{"formula": "MgAgAs", "sg": "P4/nmm", "measured": "MgAgAs (F-43m): volume = 20.25 Å³/atom (diffraction)", "xc": "DFT-HSE06", "average volume per atom [Å³ per atom]": 19.1}
{"formula": "KSrIrH6", "sg": "F-43m", "xc": "DFT-PBEsol", "average volume per atom [Å³ per atom]": 12.6}